Simulation summary

With DFT (PBEsol), we obtain for BaSr2ZnSi2O8 (P-3m1) (-0.75% biaxial strain in the (11-20) plane) a static dielectric constant of 21.1. With DFT (PBEsol), we obtain for RbCdIrBr4Cl2 (C2) a static dielectric constant of 6.3. Calculations on Ca2MgS3 (Cc) with DFT (PBEsol) yield a static dielectric constant of 6.6. Calculations on CsZnCdBO3Cl2 (R3) with r²SCAN+D3(BJ) yield a static dielectric constant of 5.0. Calculations on ScInAl2N4 (P2/m) with DFT (PBEsol) yield a static dielectric constant of 32.7. With r2SCAN meta-GGA, we obtain for R-Nb2O5 (-2% uniaxial strain along [001]) a static dielectric constant of 34.6. Experiment gives unstrained Nb2O5 (amorphous) a static permittivity of 41.4 (ac value). With DFT (PBEsol), we obtain for YAgSSe (Cmm2) (+2.25% uniaxial strain along [010], other dimensions held) (remark: doubtful) a static dielectric constant of 19.5. With DFT (PBEsol), we obtain for SrAlInSnO6 (R3) a static dielectric constant of 9.7. With r²SCAN+D3(BJ)-ATM, we obtain for spinel ZnGa2O4 (Fd-3m) (-1.5% uniaxial strain along [111], other dimensions held) a static dielectric constant of 10.1. When unstrained ZnGa2O4 (Fd-3m) is measured, the static permittivity is 11.3 (single crystal, capacitance). Calculations on Ca2CdTeO6 (R3) with r2SCAN meta-GGA yield a static dielectric constant of 12.2. With DFT (PBEsol), we obtain for Cs2Mg2Si2O7 (P-31m) a static dielectric constant of 10.8. With r2SCAN meta-GGA, we obtain for BAsO4 (F-43m) a static dielectric constant of 6.1. Calculations on NaInAs2O7 (C2) with DFT (PBEsol) yield a static dielectric constant of 10.8. Calculations on Li2MgCdSb2 (P-4m2) with DFT (PBEsol) (remark: doubtful) yield a static dielectric constant of 17.8. With r2SCAN meta-GGA, we obtain for MgGa2Se3Te (P1) (+1.5% uniaxial strain along [010]) a static dielectric constant of 9.2. Calculations on MgCd2SeTe2 (P3m1) with DFT-LDA (remark: doubtful) yield a static dielectric constant of 10.4. With DFT (PBEsol), we obtain for LiGaF4 (Cmmm) a static dielectric constant of 7.2. Calculations on LiZrRhSi (F-43m) with DFT (PBEsol) yield a static dielectric constant of 28.1. Calculations on BaCaGa4O8 (Imm2) (at 5 GPa) with r2SCAN meta-GGA yield a static dielectric constant of 10.1. With DFT (PBEsol), we obtain for NaLi2N9 (C2/m) a static dielectric constant of 8.9. Calculations on half-Heusler ZrNiGe (F-43m) with DFT (PBEsol) (remark: doubtful) yield a static dielectric constant of 25.2. Calculations on KCd2BO3BrCl (R3) with DFT (PBEsol) yield a static dielectric constant of 6.4. Calculations on Li3VTe4 (P-43m) with DFT (PBEsol) (remark: doubtful) yield a static dielectric constant of 5.8. Calculations on CsScSe2 (C2/c) with r2SCAN meta-GGA yield a static dielectric constant of 8.1. Calculations on Ca6Se3TeS2 (C2/m) with DFT (PBEsol) yield a static dielectric constant of 12.9. With r2SCAN meta-GGA, we obtain for InAl3P2As2 (R3m) (-1% biaxial strain in the (0001) plane) a static dielectric constant of 10.5. Calculations on Zn3CdSTe3 (Cm) with r2SCAN meta-GGA yield a static dielectric constant of 10.6. Calculations on YInGa2N4 (I-4) (-1.2% biaxial strain in the (001) plane) with r2SCAN meta-GGA yield a static dielectric constant of 11.7. Calculations on NaAuICl (R3m) with r2SCAN meta-GGA yield a static dielectric constant of 4.5. Calculations on beta-HfMo2O8 with DFT (PBEsol) yield a static dielectric constant of 13.0. Calculations on PdPbF6 (R-3) with DFT (PBEsol) yield a static dielectric constant of 9.7. Calculations on CaCl4 (P-1) with DFT (PBEsol) yield a static dielectric constant of 10.3.